crystal & space group & system & measured & method & remark & result \\
\hline
trigonal ZnO & P3m1, No. 156 & neutral vacant O site (VO) (site 2 of 5), O-rich case, periodic cell with 30 atoms & - & MACE-MPA-0 (machine-learned potential) & - & formation energy E$_f$ 4.28 eV \\
Ca$_2$Ni$_2$Ge & - & (100) slab, thickness t ≈ 9 Å (ordered-cell indices), Ba substitution at the outermost Ca sites & - & vdW-DF-cx & - & DOS within ~0.2 eV of E$_F$ 0.653 states/eV per atom \\
monoclinic Hf$_3$Zr$_3$P$_2$As$_2$ & Cm, No. 8 & - & - & HSE06 hybrid DFT & - & theoretical VBM–CBM gap 0.00 eV \\
cubic ordered Mo$_3$Sb$_{0.5}$As$_{0.5}$ & Pm$\bar{3}$, No. 200 & - & - & r2SCAN meta-GGA & - & D$_{calc}$ 10.13 g/cc; average nearest-neighbor distance 2.548 Å; cell length a 5.021 Å; average distance from As to its 12 nearest neighbors 2.796 Å; average distance from Sb to its 12 nearest neighbors 2.817 Å \\
orthorhombic Fe$_5$Pt$_6$Ni & Cmmm, No. 65 & neutral vacant Fe site (VFe) (site 2 of 3), 36-atom cell, chemical potentials of the pure elements & - & r2SCAN meta-GGA & - & formation energy E$_f$ 1.39 eV \\
BaSF & C2/m & - & a = 6.101 Å (single crystal, 293 K, single-crystal X-ray diffraction, on the paper's own axes) & r2SCAN meta-GGA & - & cell length a 6.109 Å; unit-cell edge length b 6.230 Å; lattice constant c 7.406 Å \\
tetragonal Ti$_2$CoCu & P4mm, No. 99 & - & - & r2SCAN meta-GGA & - & DOS within ~0.4 eV of E$_F$ 0.847 states/eV per atom; DOS spin polarization near E$_F$ -27.52 %; highest spin moment of any atom 1.458 μB \\
tetragonal Ag$_3$CuIn$_4$Te$_8$ & P$\bar{4}$, No. 81 & Sb at the Te position (SbTe) (next to 1 Ag, 1 Cu and 2 In), 1/16 substitution & - & r2SCAN meta-GGA & - & substitution energy E$_{sub}$ 1.07 eV \\
Bi2SSeTe & C2/m & - & - & rev-vdW-DF2 & - & theoretical VBM–CBM gap 0.18 eV \\
tetragonal Ba$_7$BiSb$_2$O$_2$ & I4/mmm, No. 139 & neutral vacant Ba site (VBa) (site 2 of 3), 24-atom cell, chemical potentials of the pure elements & - & DFT (PBEsol) & - & formation energy E$_f$ 1.70 eV \\
tetragonal MnGaGe & P4/nmm, No. 129 & In at the Ge position (InGe), 1/8 substitution & - & BEEF-vdW & doubtful & net magnetic moment of the simulation cell (spin only) 18.28 μB \\
tetragonal CuGaAl(100) & P4/nmm, No. 129 & 16.3 Å thin film & - & BEEF-vdW & - & DOS within ~0.2 eV of E$_F$ 0.350 states/eV per atom \\
Al2AsSb & P3m1 & (11-20) surface, 4.2 Å film & - & HSE12 & - & theoretical VBM–CBM gap 2.56 eV \\
orthorhombic AgInHfS$_3$(010) & Cmcm, No. 63 & 15.0 Å thin film & - & r2SCAN meta-GGA & - & ionization energy 5.07 eV \\
Mn3FeNi12 & Cmmm & neutral Ni vacancy (site 3 of 5), 32-atom cell, from the pure elements & - & PET-OMat-S (machine-learned potential) & - & formation energy E$_f$ 1.81 eV \\
monoclinic Ba$_2$PtPd & P2$_1$/m, No. 11 & - & - & SG4 & - & mean atomic volume 28.4 Å3/atom \\
tetragonal LaScPd$_2$ & P4/mmm, No. 123 & - & - & MACE-MPA-0 (machine-learned potential) & - & Hill-averaged shear modulus G$_H$ 24.96 GPa; Hill-averaged Young's modulus 67.08 GPa; elastic stiffness constant C$_{11}$ 96.17 GPa; elastic stiffness constant C$_{12}$ 53.90 GPa; elastic stiffness constant C$_{13}$ 55.45 GPa; elastic stiffness constant C$_{33}$ 127.8 GPa \\
TaWN & P31m & neutral N vacancy (site 2 of 2), 27-atom cell & - & r2SCAN meta-GGA & - & DOS within ~0.4 eV of E$_F$ 0.495 states/eV per atom \\
hexagonal RaO(11$\bar{2}$0) & P6$_3$/mmc, No. 194 & 11.6 Å thin film & - & r2SCAN+SOC & - & ionization energy 2.10 eV \\
Ge6Mn6Y & P6/mmm & - & - & DFT-LDA & - & net magnetic moment μ 0.92 μB/atom \\
orthorhombic Rb$_2$MgHF$_3$(100) & Immm, No. 71 & 6.1 Å thin film & - & HSE06 hybrid DFT & - & theoretical min. direct gap 4.579 eV \\
Rb2Na3Br5 & C2/m & - & - & PET-OMat-S (machine-learned potential) & - & lowest optical-branch frequency at the BZ center (negative for an imaginary mode) 37.17 1/cm \\
IrNiGe2Si2 & R-3m & neutral Ir vacancy, 24-atom cell & - & r2SCAN meta-GGA & - & DOS within ~0.4 eV of E$_F$ 0.311 states/eV per atom \\
hexagonal WCr$_2$(10$\bar{1}$0) & P6$_3$/mmc, No. 194 & 12.4 Å thin film & - & DFT (PBEsol) & - & WF 4.53 eV \\
Sb2SSeTe & P1, No. 1 & neutral v_S defect (site 1 of 3), 30-atom simulation cell, with respect to the elemental phases & - & r2SCAN+D3(BJ) & - & formation energy E$_f$ 1.61 eV \\
Zr2Co2Sn & P4/mbm & - & - & r2SCAN meta-GGA & - & ΔE$_f$ -0.34 eV per atom \\
Ir2Rh & P4/mmm & - & - & MACE-MPA-0 (machine-learned potential) & - & mean atomic volume 14.3 Å3/atom \\
cubic MgRh$_3$B & Pm$\bar{3}$m, No. 221 & - & - & r2SCAN meta-GGA & - & cell length a 4.071 Å \\
TlHgInBr6 & P312 & - & - & LAK & doubtful: it includes the strain energy of another functional's geometry & ΔE$_f$ -1.01 eV per atom \\
LuSeO3Cl & Pnma & (010) surface, 10.2 Å film & - & HSE06 hybrid DFT & - & theoretical VBM–CBM gap 5.89 eV \\
trigonal BaZn$_2$Bi$_2$(10$\bar{1}$1) & P$\bar{3}$m1, No. 164 & 7.2 Å thin film & - & r2SCAN meta-GGA & - & average nearest-neighbor distance 2.850 Å; height difference between the highest and lowest nuclei in the film 4.239 Å; separation of the closest pair of atoms 2.647 Å \\
MgGeN2 & I-42d & (110) surface, 5.0 Å film & - & rev-vdW-DF2 & doubtful: it includes the strain energy of another functional's geometry & E$_{surf}$ 1.97 J/m2 \\